Simulation summary

Task: estimate the LDA result for ordered W₀.₅Mo₀.₅O₃ in Pm (remark: doubtful: it includes the strain energy of another functional's geometry).
Answer: formation energy from the elements -2.30 eV atom⁻¹

Task: estimate the PBE result for the Cs₂SnBr₂I₄ (110) surface in Imm2 (13.7 Å film).
Answer: calculated direct gap Eg,dir 0.735 eV
In the lab, Cs2SnBr2I4 (alloy, Fm-3m) shows an optical gap of 1.4 eV (film, UV-vis-NIR absorption edge).

Task: estimate the LDA result for the Mo₃CrN₄ (101̄0) surface in P3̄m1 (9.8 Å film) (remark: doubtful).
Answer: workfunction 5.30 eV

Q: What does SevenNet-l3i5 (machine-learned potential) give for Zr₂VRe₃ in P6₃/mmc?
A: The formation energy from the elements is -0.38 eV atom⁻¹.

Q: What does PBEsol give for kesterite copper zinc silicon selenide?
A: The lattice parameter along the a axis is 5.515 Å and the cell parameter along the c axis is 10.90 Å.

Q: What does HSE06@PBE give for the ordered AlAs₀.₅Sb₀.₅ (112̄0) surface in P3m1 (4.2 Å film)?
A: The ionisation energy is 5.82 eV.

Q: What does PET-OMat-S (machine-learned potential) give for ordered Al₀.₅In₁.₅NP in Cm?
A: The volume per atom is 19.1 Å^3/atom.

Q: What does PW91 give for the ThCr2Si2-type BaPd₂As₂ (100) surface (9.0 Å film)?
A: The workfunction is 3.50 eV.

Q: What does r²SCAN give for TaSi₃C₄ in Cm?
A: The density of states within about 0.4 eV of the Fermi energy is 0.278 states/eV per atom.

Task: estimate the LDA result for a neutral Ge-site vacancy (site 1 of 4) in Sn₅Ge₇ in C2 (24-atom cell, Sn-rich) (remark: doubtful: it includes the strain energy of another functional's geometry).
Answer: ΔEf 1.55 eV

Task: estimate the PBEsol result for SnSiO4 in Pnc2.
Answer: Hill shear modulus 86.77 GPa, polycrystalline Young's modulus (Hill) 229.4 GPa, maximum phonon frequency at Γ (simulation cell) 802.3 cm^-1, Poisson's ratio (Voigt–Reuss–Hill average) 0.322, polycrystalline longitudinal sound velocity 7.444 km/s and speed of sound (shear waves, polycrystal) 3.814 km/s

Q: What does PBE+D4 give for a 2D sheet of beta-gallium monosulfide (2 layers)?
A: The E_vac − E_CBM is 3.96 eV.

Task: estimate the optB88-vdW result for ordered Ta₀.₅Nb₀.₅S₂ in P2/m.
Answer: density of states within about 0.4 eV of the Fermi energy 0.527 states/eV per atom, maximum phonon frequency at Γ (simulation cell) 371.5 cm^-1 and formation energy referenced to the P3̄m1 phases of TaS₂ and NbS₂ -2.505 meV/atom

Task: estimate the LDA result for ordered Mg₀.₂₅Cd₀.₂₅Zn₀.₅O in P3m1.
Answer: volume per atom 12.4 Å^3/atom

Task: estimate the HSE06@PBE result for a neutral Ge-on-Si antisite (site 2 of 2) in ordered Ge₀.₂₅Si₀.₇₅O₂ in C2/m (36-atom cell).
Answer: calculated largest gap near EF 5.851 eV and calculated HOMO-LUMO energy gap ΔEHL 5.851 eV

Q: What does PBE+rVV10L give for Fe substituting for V in AlB2-type VB2 in P6/mmm (1 in 8) (remark: doubtful: it includes the strain energy of another functional's geometry)?
A: The substitution energy is 2.26 eV.

Q: What does PBE give for W substituting for Ta in TaNbN2 in P-6m2 (1 in 8)?
A: The substitution energy is 1.60 eV.

Q: What does rSCAN give for a 2D sheet of ScIn₂Al₃S₃Te₆?
A: The calculated energy gap is 0.00 eV.

Q: What does LDA give for TaMn₂Al in Fm3̄m?
A: The magnetic moment per atom is 0.49 μ_B/atom.

Q: What does PBEsol give for MoGeSi in C2/m?
A: The density of states within about 0.2 eV of the Fermi energy is 0.133 states/eV per atom, the Hill shear modulus is 166.1 GPa, the polycrystalline Young's modulus (Hill) is 389.8 GPa, the Poisson's ratio (Voigt–Reuss–Hill average) is 0.173, the polycrystalline longitudinal sound velocity is 7.370 km/s and the speed of sound (shear waves, polycrystal) is 4.634 km/s.

Q: What does PBE give for ZrTi₂N₃ in Immm?
A: The min. optical phonon freq. at Γ (imag. as negative) is 179.7 cm^-1.

Task: estimate the r²SCAN result for a neutral B self-interstitial in Ta₂VB₆ in R3̄m (36-atom cell).
Answer: density of states within about 0.4 eV of the Fermi energy 0.366 states/eV per atom

Task: estimate the PBEsol result for ordered In₀.₈Al₀.₂As in R3m.
Answer: min. optical phonon freq. at Γ (imag. as negative) 31.39 cm^-1

Q: What does vdW-DF give for a sheet of SbBr3 in C2/m (2 layers)?
A: The calculated direct gap Eg,dir is 2.433 eV.